Q: What does PET-OMAD-S (machine-learned potential) give for InSbTe3 (C2/m) (remark: doubtful: it includes the strain energy of another functional's geometry)?
A: The formation energy is -0.1 eV per atom.

Q: What does r2SCAN meta-GGA give for O8SiTiZr2 (I-4m2) (ε_biax = +2% in the (001) plane, all other strains zero)?
A: The theoretical minimum direct band gap is 3.872 eV.

Q: What does PET-OMAD-S+D3(BJ) (machine-learned potential) give for Se5Te3W4 (P3m1)?
A: The second-order elastic constant C44 is 21.56 GPa and the Poisson's ratio from the Hill-averaged bulk and shear moduli is 0.238.

Task: estimate the CHGNet 0.3.0 (machine-learned potential) result for CoNa2NiO4 (P-3m1) (ε_biax = +1.6% in the (0001) plane, all other strains zero).
Answer: E_strain 3.840 meV/atom and average in-plane stress (σxx + σyy)/2 (tensile > 0) 3.603 GPa

Q: What does DFT (PBEsol) give for C5Si3Ti2 (R3m) (uniaxial [1-100] strain of +1.6%)?
A: The E_strain is 2.809 meV/atom and the stress along the uniaxial loading direction (positive for tension) is 5.022 GPa.

Q: What does MACE-MPA-0 (machine-learned potential) give for HgPb4SnTe6 (P-3m1) (remark: without LO-TO splitting)?
A: The highest optical phonon frequency at Γ is 135 cm⁻¹.

Task: estimate the HSE06 hybrid DFT result for AlB3N4 (Pmm2) (at 1.5 gigapascals).
Answer: theoretical bandgap energy 3.8 eV

Task: estimate the DFT (PBEsol) result for NaCl-type tin antimonide.
Answer: atomic volume 28 Å³/atom
As measured, SnSb (Fm-3m) has a volume of 28.79 Å³/atom (diffraction).

Q: What does r2SCAN meta-GGA give for Ge2Ni6Si (P-6) (remark: doubtful: it includes the strain energy of another functional's geometry)?
A: The formation energy is -0.3 eV per atom.

Q: What does BKS (force field) give for quartz (silicon dioxide) (P3_121) (+1% (0001) biaxial strain)?
A: The atomic volume is 13 Å³/atom.
Experiment gives unstrained SiO2 (P3221) a volume of 12.55 Å³/atom (diffraction).

Q: What does DFT (PBEsol) give for MoO12W3 (Pmm2) (+0.75% (100) biaxial strain)?
A: The longest O–X distance (X = first-shell neighbor) is 1.903 angstrom and the out-of-plane strain normal to (100) is -0.623 %.

Task: estimate the DFT (PBE) result for lead zirconate titanate 50/50 (Pmm2) (+2.4% (001) biaxial strain).
Answer: atomic volume 14 Å³/atom

Q: What does rev-vdW-DF2 give for zirconium(IV) telluride (P-3m1) (ε_biax = +3% in the (0001) plane, all other strains zero)?
A: The DOS within ~0.2 eV of EF is 0.290 states/eV per atom and the average Fermi velocity is 4.375 10⁵ m/s.

Q: What does HSE06 hybrid DFT give for Mg2O7Zn5 (R3m)?
A: The theoretical minimum direct band gap is 2.699 eV.

Q: What does DFT (PBEsol) give for GeIr4Si3 (Pm)?
A: The density is 13.36 g cm⁻³, the mean nearest-neighbour distance is 2.427 angstrom, the lattice parameter a is 5.549 angstrom, the lattice parameter b is 3.303 angstrom, the unit cell dimension c is 6.279 angstrom and the β (conventional cell) is 90.13 deg.

Q: What does SCAN give for Ag2As3CsIn2 (P-4m2) (+1.5% (001) biaxial strain)?
A: The theoretical bandgap energy is 0.0 eV.